Calculated properties

Compound & Symmetry & System & experiment & Theory & Result \\
\hline
In$_{11}$Ni$_6$Nd$_5$ & Cmmm, No. 65 & - & - & PBE & a-axis length 14.67 Å; unit cell dimension b 14.70 Å; length of lattice vector c 4.420 Å \\
TiSSe & - & sheet & - & PBEsol & a-axis length 3.402 Å; unit cell dimension b 5.917 Å; mean nearest-neighbour distance 2.433 Å; thickness excluding van der Waals radii 3.152 Å; shortest Ti nearest-neighbour distance 2.382 Å; longest center-to-vertex distance in the Ti coordination polyhedron 2.551 Å \\
PtZrSi$_2$ & Pmn2$_1$, No. 31 & -1.2% biaxial strain in the (001) plane & - & PBEsol & a-axis length 4.016 Å; unit cell dimension b 5.679 Å; length of lattice vector c 5.359 Å; theoretical density 9.304 g/cm³; mean nearest-neighbour distance 2.550 Å; shortest Si nearest-neighbour distance 2.480 Å \\
AlInO$_3$ & Cc, No. 9 & - & - & PBE & a-axis length 9.895 Å; unit cell dimension b 6.135 Å; length of lattice vector c 5.450 Å; theoretical density 4.073 g/cm³; mean nearest-neighbour distance 1.839 Å; angle β between the conventional lattice vectors a and c 110.7 degrees \\
MnMo$_2$Ba$_3$O$_9$ & P6$_3$/mmc, No. 194 & - & - & PBE+U & a-axis length 5.953 Å; length of lattice vector c 14.10 Å \\
AlGa$_3$B$_2$N$_6$ & Cm, No. 8 & at 2.5 GPa & - & r²SCAN+D3(BJ) & a-axis length 14.33 Å; unit cell dimension b 2.863 Å; length of lattice vector c 9.509 Å; theoretical density 4.188 g/cm³; mean nearest-neighbour distance 1.652 Å; shortest N nearest-neighbour distance 1.386 Å \\
SbNbP2Br2 & P-6m2 & - & - & PBE+D3(BJ) & a-axis length 3.307 Å; length of lattice vector c 13.46 Å; theoretical density 5.685 g/cm³; mean nearest-neighbour distance 2.693 Å \\
MnTl$_4$O$_4$ & P$\bar{1}$, No. 2 & - & - & PBE+U & a-axis length 6.697 Å; unit cell dimension b 6.816 Å; length of lattice vector c 9.535 Å \\
Ir$_2$Sr$_3$O$_7$ & Ccce, No. 68 & +1% uniaxial strain along [100] & Ir2Sr3O7 (Ccce): a = 5.522 Å (diffraction, on the paper's own axes) & r2SCAN & a-axis length 5.557 Å; unit cell dimension b 20.91 Å; length of lattice vector c 5.476 Å; theoretical density 7.925 g/cm³; mean nearest-neighbour distance 2.119 Å; shortest O nearest-neighbour distance 2.002 Å \\
Cd$_2$Au$_3$ & C2/m, No. 12 & - & - & PBEsol & a-axis length 9.143 Å; unit cell dimension b 4.146 Å; length of lattice vector c 6.490 Å; theoretical density 15.11 g/cm³; mean nearest-neighbour distance 2.879 Å; angle β between the conventional lattice vectors a and c 133.2 degrees \\
NdAuAl4Ge2 & R-3m & -1% biaxial strain in the (10-10) plane & unstrained NdAuAl4Ge2 (rhombohedral, triangular Nd layers, R-3m): a = 4.226, c = 31.359 Å (single crystal, hexagonal setting, X-ray diffraction) & PBE & a-axis length 4.259 Å; length of lattice vector c 31.66 Å; theoretical density 6.003 g/cm³; mean nearest-neighbour distance 2.643 Å; shortest Nd nearest-neighbour distance 3.044 Å; longest center-to-vertex distance in the Nd coordination polyhedron 3.057 Å \\
CuCo$_7$Ta$_4$ & C2/m, No. 12 & - & - & PBEsol & a-axis length 8.105 Å; unit cell dimension b 4.731 Å; length of lattice vector c 8.184 Å; theoretical density 13.49 g/cm³; mean nearest-neighbour distance 2.467 Å; angle β between the conventional lattice vectors a and c 109.7 degrees \\